First-principles data

## HfAuAl (P63/mmc)
HSE12 results
remark: without LO-TO splitting
highest phonon wavenumber at q = 0 (without LO–TO splitting): 339 1/cm

## ZrPt3S8 (P-3m1), at the lattice parameters of Hf3ZrS8
BEEF-vdW results
remark: without LO-TO splitting
highest phonon wavenumber at q = 0 (without LO–TO splitting): 316 1/cm

## Ba2PbF6 (Immm), under biaxial strain of +1.6% in the (010) plane
r²SCAN results
remark: without LO-TO splitting
highest phonon wavenumber at q = 0 (without LO–TO splitting): 307 1/cm

## ZnAl2SnN4 (I-4)
PBEsol results
remark: without LO-TO splitting
highest phonon wavenumber at q = 0 (without LO–TO splitting): 705 1/cm

## Nb3WO8 (Pm-3m), uniaxial [111] strain of +2.4%, laterally clamped
PBEsol results
remark: without LO-TO splitting
highest phonon wavenumber at q = 0 (without LO–TO splitting): 537 1/cm

## Cs4AuHCl2 (P2/m), +0.5% uniaxial strain parallel to [010]
PET-MAD-S 1.6 (machine-learned potential) results
remark: without LO-TO splitting
highest phonon wavenumber at q = 0 (without LO–TO splitting): 429 1/cm

## cubic BAs (F-43m), -1.5% uniaxial strain along [001]
GFN1-xTB (tight binding) results
remark: without LO-TO splitting
highest phonon wavenumber at q = 0 (without LO–TO splitting): 710 1/cm
measured: unstrained BAs (zinc blende, F-43m): highest zone-centre phonon = 697.7 cm⁻¹ (single crystal, Raman spectroscopy)

## Y3Sc2InN6 (C2/m), uniaxial [010] strain of +3.6%, laterally clamped
PBEsol results
remark: without LO-TO splitting
highest phonon wavenumber at q = 0 (without LO–TO splitting): 588 1/cm

## Hg3SSe2 (P3m1)
PET-MAD-S 1.6 (machine-learned potential) results
remark: without LO-TO splitting
highest phonon wavenumber at q = 0 (without LO–TO splitting): 260 1/cm

## silver tantalate (AgTaO3) (R-3c)
r²SCAN results
remark: without LO-TO splitting
highest phonon wavenumber at q = 0 (without LO–TO splitting): 927 1/cm

## akimotoite (MgSiO3) (R-3), -0.75% uniaxial strain along [1-100]
PBEsol results
remark: without LO-TO splitting
highest phonon wavenumber at q = 0 (without LO–TO splitting): 778 1/cm
measured: unstrained MgSiO3 (R-3): highest zone-centre phonon = 802 cm⁻¹ (powder, 293 K, Raman spectroscopy)

## BaTeWO6 (P3)
PBEsol results
remark: without LO-TO splitting
highest phonon wavenumber at q = 0 (without LO–TO splitting): 872 1/cm

## Co8N (Fm-3m)
MACE-MPA-0 (machine-learned potential) results
remark: without LO-TO splitting
highest phonon wavenumber at q = 0 (without LO–TO splitting): 519 1/cm

## BaCaLa2Ir (P4/mmm)
PET-OMAD-S (machine-learned potential) results
remark: without LO-TO splitting
highest phonon wavenumber at q = 0 (without LO–TO splitting): 188 1/cm

## SrRhZnAl2 (I4mm)
PBEsol results
remark: without LO-TO splitting
highest phonon wavenumber at q = 0 (without LO–TO splitting): 310 1/cm

## LiRhS2 (P-3m1), [0001], [1-100] shear strain component = +3%
r²SCAN results
remark: without LO-TO splitting
highest phonon wavenumber at q = 0 (without LO–TO splitting): 327 1/cm

## Ba2InGa3 (Cm)
PET-OMat-S (machine-learned potential) results
remark: without LO-TO splitting
highest phonon wavenumber at q = 0 (without LO–TO splitting): 152 1/cm

## LaNiAs (I41md), at the lattice parameters of LaPtAs
r²SCAN results
remark: without LO-TO splitting
highest phonon wavenumber at q = 0 (without LO–TO splitting): 186 1/cm

## W2CuRh (Pmm2)
HSE06 results
remark: without LO-TO splitting
highest phonon wavenumber at q = 0 (without LO–TO splitting): 241 1/cm

## Na3LiSe2 (P-4m2)
MACE-MPA-0 (machine-learned potential) results
remark: without LO-TO splitting
highest phonon wavenumber at q = 0 (without LO–TO splitting): 257 1/cm

## Sb4Te4SeS (P2/m)
r2SCAN+rVV10 results
remark: without LO-TO splitting
highest phonon wavenumber at q = 0 (without LO–TO splitting): 187 1/cm

## TaNi2Sn (Fm-3m)
LDA results
remark: without LO-TO splitting
highest phonon wavenumber at q = 0 (without LO–TO splitting): 189 1/cm

## ordered HgSe0.5Te0.5 (Pmn21)
r²SCAN results
remark: without LO-TO splitting
highest phonon wavenumber at q = 0 (without LO–TO splitting): 162 1/cm

## LaNiCu2 (R-3m)
SevenNet-0 (machine-learned potential) results
remark: without LO-TO splitting
highest phonon wavenumber at q = 0 (without LO–TO splitting): 222 1/cm